Calculated properties

## ordered HfSn0.5Si0.5O4 (P-1, No. 2), -0.5% biaxial strain in the (010) plane
HSE06@PBE results
calculated band gap: 4.89 eV

## ordered ZrCoP0.5Sb0.5 (R3m, No. 160)
PBEsol results
volume: 16.6 Å³/atom

## ordered W0.25Mo0.75SSe (Pm, No. 6)
PBE+D3(BJ) results
remark: doubtful
mean electron effective mass: 0.65 m_e

## wurtzite MgO (P6_3mc, No. 186), +3.6% shear strain between [1-100] and [0001]
PBE results
hole mass (harmonic mean over directions): 1.027 m_e
energy relative to the unstrained cell: 2.885 meV/atom
shear stress: 2.110 GPa

## cadmium oxide CdO (P4_2/mnm, No. 136)
optB88-vdW results
calculated band gap: 0.00 eV
experiment: CdO (Fm-3m): optical gap = 2.3 eV

## barium aluminum arsenide Ba3AlAs3 (Cmce, No. 64)
PBE results
lattice constant a: 20.10 Å
lattice constant b: 6.940 Å
lattice constant c: 13.44 Å
density: 4.704 g/cm³
mean distance to the nearest neighbour: 2.882 Å
shortest distance from As to its first shell of neighbours: 2.535 Å
experiment: a = 19.854 Å (single crystal, 200 K, single-crystal X-ray diffraction, on the paper's own axes), density = 4.87 g/cm³ (orthorhombic, 200 K, from X-ray cell)

## Pb3Ge13 (P3m1), +1.5% shear strain between [1-100] and [0001]
PBE results
mean distance to the nearest neighbour: 2.550 Å
shortest distance from Ge to its first shell of neighbours: 2.475 Å
longest distance from Ge to its first shell of neighbours: 2.807 Å

## AgTlSe2 (P3m1)
PBE results
volume: 30.7 Å³/atom
experiment: AgTlSe2 (P-31m): volume = 28.01 Å³/atom (diffraction)

## BeHgZn2Te4 (Pm), +4.5% biaxial strain in the (001) plane
PBEsol results
volume: 29.5 Å³/atom

## Hf5NbCN5 (P3m1, No. 156), at 4 GPa
optB86b-vdW results
calculated band gap: 0.00 eV

## ordered AlP0.25As0.75 (Amm2, No. 38), +3.6% shear strain between [001] and [010]
PBEsol results
mean distance to the nearest neighbour: 2.412 Å
shortest distance from Al to its first shell of neighbours: 2.375 Å
longest distance from Al to its first shell of neighbours: 2.482 Å

## La4Ni3O8 (I4/mmm), +1% biaxial strain in the (001) plane
PBE results
net magnetic moment: 0.11 μB/atom

## fluorite CdF2 (Fm-3m)
GW (G0W0@PBE) results
calculated band gap: 5.33 eV
experiment: band gap = 8.0 eV (cubic fluorite)

## monoclinic HfO2 (P21/c), +2% biaxial strain in the (001) plane, other dimensions held
PW91 results
mean electron effective mass: 1.50 m_e

## rock-salt MgS (Fm-3m, No. 225)
PBE+SOC results
shear modulus (Hill average): 52.22 GPa
Young's modulus (Hill average): 127.1 GPa
elastic constant C11: 140.6 GPa
elastic constant C12: 41.86 GPa
elastic constant C44: 54.21 GPa

## delafossite LaCuO2, -1.5% biaxial strain in the (0001) plane
r2SCAN results
volume: 17.8 Å³/atom
experiment: unstrained LaCuO2 (R-3m): volume = 18.10 Å³/atom (diffraction)

## ordered GaSe0.5S0.5 (P-6m2, No. 187), P-6m2 order with 0% unlike pairs
PBE+D4 results
calculated band gap: 1.10 eV

## ordered In0.5Ga0.5Se, 2D sheet, +0.75% biaxial strain in its plane
PBE0@PBE results
calculated band gap: 2.75 eV

## potassium cadmium chloride K3Cd2Cl7 (I4/mmm, No. 139), -0.75% biaxial strain in the (100) plane
PBE results
lattice constant c: 25.77 Å
density: 2.736 g/cm³
mean distance to the nearest neighbour: 2.766 Å
shortest distance from Cd to its first shell of neighbours: 2.552 Å
longest distance from Cd to its first shell of neighbours: 2.657 Å
strain normal to the (100) plane: 0.474 %

## ordered W0.5Mo0.5N (Pmm2, No. 25), -3% biaxial strain in the (100) plane, other dimensions held
PBEsol results
density of states within about 0.2 eV of the Fermi level: 0.468 states/eV per atom
energy relative to the unstrained cell: 57.68 meV/atom
mean in-plane stress, positive in tension: -33.19 GPa

## Ir2TlGe2 (P-3m1), on the lattice of Ir2TlSi2
PBEsol results
density of states at the Fermi level: 0.233 states/eV per atom

## ordered PbHf0.5Ti0.5O3 (P2_1/c, No. 14)
SevenNet-0+D3(BJ) (machine-learned potential) results
formation energy: -2.53 eV/atom

## indium scandium aluminum nitride InScAlN3 (P3m1, No. 156)
PET-MAD-S 1.6 (machine-learned potential) results
remark: without LO-TO splitting
highest zone-center phonon frequency: 714 cm-1

## BaPbZr2O6 (P4/mmm), +1% biaxial strain in the (001) plane
HSE06@PBE results
calculated band gap: 4.60 eV

## SnAl2ZrO6 (R32), at 4.5 GPa
PBEsol results
calculated band gap: 1.21 eV

## anatase-type ZrO2 (I41/amd), -1% uniaxial strain along [001]
PET-MAD-S 1.6 (machine-learned potential) results
volume: 14.3 Å³/atom
experiment: unstrained ZrO2 (P21/c): volume = 11.70 Å³/atom (diffraction)

## In7AlN7As (Pm, No. 6)
PET-OMat-S (machine-learned potential) results
elastic Debye temperature: 350.5 K

## CoNiSi4 (R-3m), -2.4% uniaxial strain along [0001]
r2SCAN results
density of states within about 0.4 eV of the Fermi level: 0.187 states/eV per atom

## ordered TiSSe0.5Te0.5 (P3m1, No. 156)
LDA results
remark: doubtful: it includes the strain energy of another functional's geometry
formation energy: -1.20 eV/atom

## lead mercury sulfide PbHgS2 (R3m, No. 160)
rev-vdW-DF2 results
elastic constant C13: 26.68 GPa
elastic constant C33: 99.14 GPa
elastic constant C44: 4.27 GPa
Poisson's ratio (Hill average): 0.395
longitudinal speed of sound in a polycrystal: 2.663 km/s
transverse speed of sound in a polycrystal: 1.111 km/s

## hafnium vanadium oxide Hf3VO8 (Immm, No. 71)
PET-OMat-S (machine-learned potential) results
shear modulus (Hill average): 97.62 GPa
Young's modulus (Hill average): 253.2 GPa
Poisson's ratio (Hill average): 0.297
longitudinal speed of sound in a polycrystal: 6.437 km/s
transverse speed of sound in a polycrystal: 3.461 km/s
elastic Debye temperature: 500.7 K

## 3C-SiC (F-43m, No. 216), -1.5% uniaxial strain along [110]
r2SCAN results
calculated band gap: 1.60 eV
experiment: unstrained SiC (3C, F-43m): band gap = 2.36 eV (approximate)